Pt6AuSb in Fm-3m | AM05 (remark: doubtful: it includes the strain energy of another functional's geometry) | ΔHf -0.07 eV/atom
AuPd₄In in P3m1 | OFR2 | ΔHf -0.09 eV/atom
TaTiMo₂ in Cmmm | DFT (r2SCAN) | ΔHf -0.07 eV/atom
Fr₅HBr₄ in I4/m | DFT-PBEsol | ΔHf -1.46 eV/atom
InAl3P2As2 in Pmm2 | DFT-PBEsol | ΔHf -0.41 eV/atom
CaHOAt in C2/m | hybrid DFT (HSE06) | ΔHf -1.98 eV/atom
RuTeF in P3m1 | rVV10 | ΔHf -0.58 eV/atom
ordered Mg₀.₂₅Zn₀.₇₅S₀.₇₅Se₀.₂₅ in Amm2 | DFT (r2SCAN) | ΔHf -1.12 eV/atom
Ba₂GaSbO₆ in Fm-3m | TPSS | ΔHf -2.29 eV/atom
B₄PAsSb₂ in Pmm2 | DFT (r2SCAN) | ΔHf 0.12 eV/atom
FePd₃ in I4/mmm | RPA@PBEsol (remark: doubtful: it includes the strain energy of another functional's geometry) | ΔHf -0.19 eV/atom [measured: FePd3 (Pm-3m): formation enthalpy -63.99 kJ/mol, or -0.1658 eV/atom (high-temperature direct synthesis calorimetry)]
AcLuTe₃ in Cmcm | hybrid DFT (HSE06) | ΔHf -1.75 eV/atom
Zn₆SeSTe₄ in I222 | DFT-PBEsol | ΔHf -0.35 eV/atom
GaY2BP4 in Pm | hybrid DFT (HSE06) | ΔHf -0.72 eV/atom
Na₂ScMnSe₄ in P2/m | hybrid DFT (HSE06) | ΔHf -1.35 eV/atom
Sr₄Au₆GaSi in Fmm2 | PET-MAD-S 1.6 (machine-learned potential) | ΔHf -0.75 eV/atom